{"compound": "tetragonal Hf₅Rh₄Cu", "space_group": "P4/mmm, tetragonal", "system": "(110) surface plane, d_slab = 9.2 Å", "method": "r2SCAN meta-GGA", "calculated band gap [eV]": 0.0}
{"compound": "rhombohedral V₄C₃", "space_group": "R-3m, rhombohedral", "method": "DFT (PBEsol)", "calculated band gap [eV]": 0.0}
{"compound": "rhombohedral ordered InTe₀.₅Se₀.₅", "space_group": "R-3m, rhombohedral", "system": "neutral selenium-on-tellurium antisite, 28-atom supercell, elemental reference states", "method": "HSE06 hybrid DFT", "remark": "doubtful: it includes the strain energy of another functional's geometry", "E_form [eV]": -0.2}
{"compound": "orthorhombic Ru₂Ni₃Al₅", "space_group": "Cmmm, orthorhombic", "system": "(100) surface plane, d_slab = 4.1 Å", "method": "HISS", "calculated band gap [eV]": 0.0}
{"compound": "CsMg3CdAs3", "space_group": "Pmm2", "system": "neutral As-on-Mg antisite (site 1 of 3), 32-atom cell", "method": "MS-B86bl", "total spin magnetic moment of the cell [μ_B]": 0.999, "largest atomic spin magnetic moment [μ_B]": 0.204}
{"compound": "RbScO2", "space_group": "I-42d", "method": "r2SCAN meta-GGA", "lattice parameter along the a axis [angstrom]": 5.980, "c [angstrom]": 8.507}
{"compound": "Sc4AuGa3", "space_group": "P4/mmm", "method": "r2SCAN+D3(BJ)-ATM", "density of states within about 0.2 eV of the Fermi energy [states/eV per atom]": 0.634}
{"compound": "rhombohedral Li₄SrAs₂", "space_group": "R-3m, rhombohedral", "system": "(11-20) surface plane, d_slab = 6.6 Å", "method": "DFT-LDA", "E_vac − E_VBM [eV]": 4.0}
{"compound": "Ta3Ga2N", "space_group": "P4132", "method": "DFT (PBEsol)", "remark": "doubtful: the average over energy may be far from the value at the Fermi level itself, and can even change the other way", "density of states within about 0.4 eV of the Fermi energy [states/eV per atom]": 0.410}
{"compound": "monoclinic V₄W₅", "space_group": "C2/m, monoclinic", "system": "(010) surface plane, d_slab = 8.6 Å", "method": "CHGNet 0.3.0 (machine-learned potential)", "surface energy [J/m²]": 2.2}
{"compound": "trirutile magnesium tantalate", "system": "bismuth replacing magnesium, sublattice concentration 1/4", "method": "HSE06 hybrid DFT", "calculated width of the largest electronic gap close to E_F [eV]": 3.056, "calculated E_LUMO − E_HOMO [eV]": 0.000, "expt.": "MgTa2O6 (P42/mnm): optical gap = 4.28 eV (at an unstated temperature, from the absorption edge in transmission, on a single crystal)"}
{"compound": "orthorhombic BaScAuS₃", "space_group": "Cmcm, orthorhombic", "method": "DFT (PBEsol)", "E_form [eV/atom]": -1.5}
{"compound": "monoclinic ordered Cd₀.₇₅Zn₀.₂₅Se₀.₇₅Te₀.₂₅", "space_group": "Pm, monoclinic", "system": "mercury replacing zinc, sublattice concentration 1/4", "method": "MS-PBEl", "remark": "doubtful: it includes the strain energy of another functional's geometry", "substitution energy [eV]": 0.7}
{"compound": "BaLaBi", "space_group": "I4/mmm", "system": "(100) surface, 4.9 Å film", "method": "MACE-MPA-0 (machine-learned potential)", "surface energy [J/m²]": 0.5}
{"compound": "NaIBr2", "space_group": "P63/mmc", "system": "Se substituting for Br, 1 in 16", "method": "r2SCAN+D3(BJ)-ATM", "calculated width of the largest electronic gap close to E_F [eV]": 1.067, "calculated E_LUMO − E_HOMO [eV]": 0.000}
{"compound": "orthorhombic CsCuSe₄", "space_group": "P2₁2₁2₁, orthorhombic", "system": "neutral cesium vacancy defect, 48-atom supercell", "method": "HSE06 hybrid DFT", "calculated E_LUMO − E_HOMO [eV]": 0.000}